DFT results

PW91 run on rock-salt PbSe (space group Fm-3m), +1.6% biaxial strain in (001), no Poisson relaxation (remark: without LO-TO splitting) finished: highest zone-center phonon = 38 cm-1 [measured: unstrained PbSe (Fm-3m): zone-centre TO phonon 5.4 meV (far-infrared reflection)]
DFT (PBEsol) run on Sc3Ga2N5 (space group C2/m), -2.25% biaxial strain in the (001) plane, other dimensions held finished: hole mass (harmonic mean over directions) = 0.484 m_e, energy relative to the unstrained cell = 19.15 meV/atom, mean in-plane stress, positive in tension = -13.30 GPa
DFT (PBEsol) run on NbMoN2 (space group P3m1), at 12 GPa finished: lattice constant a = 3.012 Å, lattice constant c = 5.968 Å, density = 7.682 g/cm³, mean distance to the nearest neighbour = 1.933 Å, shortest distance from N to its first shell of neighbours = 1.912 Å, longest distance from N to its first shell of neighbours = 2.045 Å
DFT-LDA run on trigonal SnSi2CGe2 (space group P3m1) finished: volume = 17.5 Å³/atom
rev-vdW-DF2 run on cubic Sc3GaC (space group Pm-3m) finished: formation energy = -0.75 eV/atom
DFT (PBE) run on γ-MoC (space group P-6m2), +1% uniaxial strain along [0001], other dimensions held (remark: without LO-TO splitting) finished: highest zone-center phonon = 579 cm-1
DFT (PBEsol) run on Sr3Ru2O7 (space group I4/mmm) finished: volume = 12.9 Å³/atom [measured: volume 12.96 Å³/atom (diffraction)]
DFT (PBEsol) run on BiVO4 (space group P4/nbm), +2% biaxial strain in the (001) plane, other dimensions held finished: calculated smallest direct gap = 1.540 eV
HSE03 run on trigonal In2PSb (space group P3m1), ordering with P3m1 symmetry, 38% of pairs unlike (remark: doubtful: it includes the strain energy of another functional's geometry) finished: energy relative to the P3m1 order with 25% unlike pairs = 0.700 meV/atom
MACE-MPA-0 (machine-learned potential) run on cubic SnSi3Ge4 (space group P-43m), (001) plane strained biaxially by +1% finished: energy relative to the unstrained cell = 1.399 meV/atom, mean in-plane stress, positive in tension = 0.947 GPa
PET-MAD-S 1.6 (machine-learned potential) run on alpha-AlF3 (space group R-3c), +2.25% shear strain between [1-100] and [11-20] finished: energy relative to the unstrained cell = 1.356 meV/atom, shear stress = 1.798 GPa
PBE+U run on rhombohedral Sr3SbFeO6 (space group R-3c) finished: volume = 15.2 Å³/atom
rigid-ion Morse (force field) run on tetragonal MgZn3O4 (space group I-42m) finished: volume = 11.8 Å³/atom
DFT (PBEsol) run on ScInN2 (space group R-3m), +3% biaxial strain in the (11-20) plane, other dimensions held finished: mean distance to the nearest neighbour = 2.294 Å, shortest distance from Sc to its first shell of neighbours = 2.273 Å, longest distance from Sc to its first shell of neighbours = 2.308 Å
HSE06@PBE run on rhombohedral NaLiNb2O6 (space group R3), (0001) plane strained biaxially by -1.2% finished: calculated smallest direct gap = 5.151 eV
WC run on tetragonal RuNiAl2 (space group P4/mmm), +3% [100]/[001] shear strain finished: calculated band gap = 0.00 eV
DFT (PBE) run on cubic Al3ScN4 (space group P-43m), -0.8% [110] uniaxial strain finished: energy relative to the unstrained cell = 0.551 meV/atom, uniaxial stress, positive in tension = -1.809 GPa
PET-OMAD-S (machine-learned potential) run on monoclinic InGa2AlSb4 (space group Pm) finished: formation energy = -0.10 eV/atom
DFT (r2SCAN) run on cubic CrS2 (space group Fd-3m), R-3m starting geometry (remark: doubtful: it includes the strain energy of another functional's geometry) finished: energy relative to the octahedral (1T) structure = 21.57 meV/atom
DFT (PBEsol) run on cubic CaTaFe4 (space group F-43m) finished: lattice constant a = 6.886 Å, density = 9.039 g/cm³, mean distance to the nearest neighbour = 2.566 Å, shortest distance from Fe to its first shell of neighbours = 2.422 Å, longest distance from Fe to its first shell of neighbours = 2.448 Å
DFT (PBE) run on orthorhombic CoPdB (space group Fmmm), in the CoNiB lattice finished: magnetic moment = 0.14 μB/atom
DFT (PBEsol) run on Sb2Se8I (space group I422) finished: density of states within about 0.4 eV of the Fermi level = 0.428 states/eV per atom
PBE+D3(BJ) run on orthorhombic W2S3Se (space group Pmm2) finished: volume = 18.0 Å³/atom
PET-OMat-S (machine-learned potential) run on monoclinic HfZr5N6 (space group P2/m) finished: shear modulus (Hill average) = 129.9 GPa, Young's modulus (Hill average) = 329.8 GPa